Relaxed structures from a DFT study of Fe on Zr's site in ZrO2 (P42/nmc)

They can include metastable forms and reference structures, such as a clean host or a free molecule. Learned potentials proposed many of the starting structures, and made any amorphous part.

A periodic cell (FeO40Zr19, charge -4, net moment 2 μB), relaxed in DD-RSH-CAM with forces of up to 0.11 eV/Å left:
60
Lattice="3.6008 7.2017 -5.2272 3.6008 7.2017 5.2272 7.2017 -3.6008 -5.2272" pbc="T T T"
O 9.853 2.37 -8.399
O 8.159 4.43 -7.609
Zr 6.346 4.517 -6.524
Zr 9.924 4.707 -6.453
O 9.587 2.752 -5.795
O 13.74 9.865 -5.738
O 6.412 2.72 -5.601
O 6.204 6.3 -5.547
O 9.713 6.51 -5.418
O 11.783 8.168 -5.078
O 8.03 0.874 -4.983
O 4.539 4.416 -4.922
O 8.037 4.607 -4.944
O 7.773 8.16 -4.662
Zr 8.121 2.714 -4.052
Zr 4.479 6.327 -4.024
Zr 11.689 6.287 -4.018
Zr 8.013 10.063 -3.97
Zr 11.567 9.838 -3.872
Zr 8.116 -0.909 -3.828
Zr 4.419 2.677 -3.772
Zr 8.096 6.352 -3.772
O 9.935 2.965 -3.167
O 6.357 2.719 -2.94
O 6.212 6.092 -2.935
O 9.924 6.156 -2.861
O 9.776 9.988 -2.923
O 6.227 -0.761 -2.776
O 2.615 2.779 -2.802
O 6.382 9.959 -2.771
O 8.24 1.09 -2.414
O 4.333 7.946 -2.433
O 11.533 8.155 -2.383
O 8.08 4.53 -2.285
O 8.107 11.846 -2.324
O 4.468 4.366 -2.245
O 4.511 1.186 -2.07
O 8.104 7.832 -2.122
Zr 6.46 0.988 -1.421
Zr 9.953 4.434 -1.447
Zr 2.57 4.546 -1.412
Fe 6.214 8.08 -1.45
Zr 6.269 4.578 -1.316
Zr 2.721 0.987 -1.164
Zr 9.831 8.015 -1.171
Zr 6.357 11.499 -1.2
O 6.202 2.691 -0.271
O 2.731 2.828 -0.218
O 9.85 6.163 -0.242
O 6.371 6.319 -0.206
O 6.418 9.791 -0.116
O 0.988 0.925 0.246
O 8.092 4.367 0.262
O 4.469 4.655 0.293
O 4.205 8.049 0.261
O 8.432 8.077 0.566
Zr 8.153 6.171 1.216
Zr 4.672 6.398 1.374
O 6.468 6.318 2.371
O 4.618 8.021 2.881

A periodic cell (FeO40Zr19, charge -4, net moment 4 μB), relaxed in DD-RSH-CAM with forces of up to 0.14 eV/Å left:
60
Lattice="3.6008 7.2017 -5.2272 3.6008 7.2017 5.2272 7.2017 -3.6008 -5.2272" pbc="T T T"
O 9.858 2.357 -8.408
O 8.168 4.442 -7.625
Zr 6.321 4.518 -6.514
Zr 9.964 4.795 -6.459
O 9.625 2.768 -5.792
O 13.759 9.858 -5.756
O 6.45 2.705 -5.593
O 6.146 6.318 -5.557
O 9.623 6.542 -5.353
O 8.043 0.816 -4.956
O 8.013 4.622 -4.962
O 11.783 8.185 -5.029
O 4.558 4.392 -4.924
O 7.705 8.163 -4.625
Zr 8.125 2.723 -4.078
Zr 4.471 6.339 -4.058
Zr 11.693 6.319 -4.098
Zr 8.039 10.063 -3.99
Zr 8.099 6.345 -3.757
Zr 11.557 9.886 -3.83
Zr 8.13 -0.914 -3.691
Zr 4.427 2.672 -3.749
O 9.944 3.022 -3.196
O 6.369 2.741 -2.925
O 6.188 6.071 -2.941
O 9.989 6.163 -2.892
O 9.767 10.005 -2.891
O 6.231 -0.777 -2.835
O 2.559 2.764 -2.834
O 6.356 9.942 -2.795
O 8.287 1.17 -2.479
O 4.347 7.953 -2.486
O 11.527 8.165 -2.376
O 8.096 4.566 -2.3
O 8.068 11.822 -2.338
O 4.451 4.317 -2.235
O 4.52 1.165 -2.056
O 8.115 7.813 -2.116
Zr 9.976 4.433 -1.454
Zr 6.538 0.928 -1.415
Zr 2.563 4.563 -1.409
Fe 6.211 8.038 -1.42
Zr 6.273 4.536 -1.345
Zr 2.739 1.005 -1.151
Zr 9.834 8.005 -1.15
Zr 6.3 11.453 -1.195
O 9.816 6.161 -0.267
O 6.208 2.663 -0.245
O 2.735 2.844 -0.227
O 6.38 6.299 -0.213
O 6.424 9.753 -0.078
O 8.092 4.353 0.237
O 0.953 1.006 0.273
O 4.485 4.649 0.286
O 4.27 8.096 0.267
O 8.431 8.077 0.575
Zr 8.112 6.16 1.184
Zr 4.652 6.377 1.385
O 6.447 6.279 2.365
O 4.637 8.004 2.892

A periodic cell (FeO40Zr19, charge +1, atomic moments summing to 2.9 μB), relaxed in r2SCAN with forces of up to 0.13 eV/Å left:
60
Lattice="3.6008 7.2017 -5.2272 3.6008 7.2017 5.2272 7.2017 -3.6008 -5.2272" pbc="T T T"
O 9.971 2.836 -8.092
O 8.094 4.462 -7.582
Zr 6.324 4.473 -6.54
Zr 10.008 4.487 -6.536
O 6.284 6.287 -5.571
O 6.235 2.695 -5.468
O 9.972 2.703 -5.467
O 9.962 6.269 -5.45
O 13.479 9.936 -5.478
O 8.073 0.928 -5
O 4.407 4.482 -5.023
O 8.133 4.468 -5
O 11.782 8.088 -4.957
O 8.07 8.082 -4.875
Zr 4.521 6.251 -3.966
Zr 8.086 9.95 -3.966
Zr 8.163 -0.838 -3.941
Zr 4.497 2.734 -3.921
Zr 8.104 2.698 -3.899
Zr 8.045 6.233 -3.941
Zr 11.638 6.343 -3.88
Zr 11.705 9.9 -3.908
O 6.285 5.907 -3.05
O 2.678 2.619 -2.961
O 6.322 10.296 -3.05
O 6.4 -1.097 -2.85
O 9.919 2.627 -2.878
O 6.288 2.769 -2.878
O 9.808 6.494 -2.85
O 9.838 9.762 -2.866
O 8.026 0.948 -2.355
O 4.416 4.43 -2.387
O 8.184 4.451 -2.356
O 11.716 8.139 -2.354
O 8.192 11.77 -2.388
O 4.578 0.851 -2.317
O 4.894 8.099 -2.152
O 7.715 8.107 -2.149
Zr 2.703 0.899 -1.362
Zr 6.291 4.476 -1.397
Zr 6.317 11.725 -1.395
Zr 2.684 4.527 -1.312
Zr 9.803 8.113 -1.308
Zr 6.325 0.891 -1.235
Zr 9.885 4.508 -1.235
Fe 6.304 8.1 -0.955
O 6.3 6.357 -0.441
O 6.307 9.843 -0.438
O 2.724 2.712 -0.343
O 6.331 2.665 -0.251
O 9.845 6.331 -0.222
O 4.597 4.517 0.204
O 8.024 4.511 0.269
O 4.648 8.112 0.304
O 7.955 8.088 0.307
O 0.935 0.916 0.352
Zr 4.509 6.264 1.306
Zr 8.173 6.257 1.347
O 6.329 6.379 2.265
O 4.429 8.147 2.91
